rev-vdW-DF2 predicts that Ta2Mo5 (I4/mmm) has a density of states within about 0.2 eV of the Fermi energy of 0.558 states/eV per atom. optB88-vdW predicts that stannite-type copper manganese tin selenide (+1% biaxial strain in the (001) plane) has a density of states within about 0.2 eV of the Fermi energy of 0.140 states/eV per atom, a DOS spin polarization near EF of 16.81 % and a largest on-site spin moment of 4.120 Bohr magnetons. PBEsol predicts that manganese aluminum boride MAB phase (Cmmm) has a density of states within about 0.2 eV of the Fermi energy of 0.537 states/eV per atom, a DOS spin polarization near EF of 19.95 % and a largest on-site spin moment of 0.357 Bohr magnetons. Experimentally, it has an ordered moment of 0.71 μB (for Mn, at 1.6 K, by neutron diffraction). PBEsol predicts that CuNb2S5O (P1) (+3% uniaxial strain along [010]) has a density of states within about 0.2 eV of the Fermi energy of 0.306 states/eV per atom, an elastic strain energy of 2.942 meV atom⁻¹ and an applied uniaxial stress (σ > 0 for tension) of 1.532 GPa. vdW-DF2 gives HfCoGe2 (P4/nmm) (+1.5% biaxial strain in the (110) plane) a density of states within about 0.2 eV of the Fermi energy of 0.514 states/eV per atom. PBEsol predicts that CaIrCuZn (R3m) has a density of states within about 0.2 eV of the Fermi energy of 0.433 states/eV per atom, an average electron speed at the Fermi level of 5.169 10⁵ m/s, a G_Hill of 31.85 GPa, a modulus of elasticity (Hill average) of 83.02 GPa, an elastic modulus C11 of 183.6 GPa and an elastic modulus C12 of 84.35 GPa. PBEsol predicts that SrPdPt2O6 (Cmmm) (+4.5% biaxial strain in the (100) plane) has a density of states within about 0.2 eV of the Fermi energy of 0.352 states/eV per atom, an elastic strain energy of 40.52 meV atom⁻¹ and a mean biaxial stress (tension positive) of 11.12 GPa. HSE06 predicts that CrB-type CaSi (Cmcm) has a density of states within about 0.2 eV of the Fermi energy of 0.329 states/eV per atom and an average electron speed at the Fermi level of 4.217 10⁵ m/s. r²SCAN predicts that moncheite (platinum ditelluride) (-2.4% biaxial strain in the (0001) plane, other dimensions held) has a density of states within about 0.2 eV of the Fermi energy of 0.384 states/eV per atom, an average electron speed at the Fermi level of 5.409 10⁵ m/s, an elastic strain energy of 19.80 meV atom⁻¹ and a mean biaxial stress (tension positive) of -5.290 GPa. OFR2 predicts that AuSb (P63/mmc) has a density of states within about 0.2 eV of the Fermi energy of 0.387 states/eV per atom and an average electron speed at the Fermi level of 8.531 10⁵ m/s. HSE06 predicts that MgLaAg2Cu2 (P-3m1) has a density of states within about 0.2 eV of the Fermi energy of 0.310 states/eV per atom. WC gives Y3InO (Pm-3m) a density of states within about 0.2 eV of the Fermi energy of 0.549 states/eV per atom, a G_Hill of 51.11 GPa, a modulus of elasticity (Hill average) of 128.6 GPa, an elastic modulus C11 of 157.3 GPa, an elastic modulus C12 of 54.33 GPa and an elastic modulus C44 of 50.85 GPa.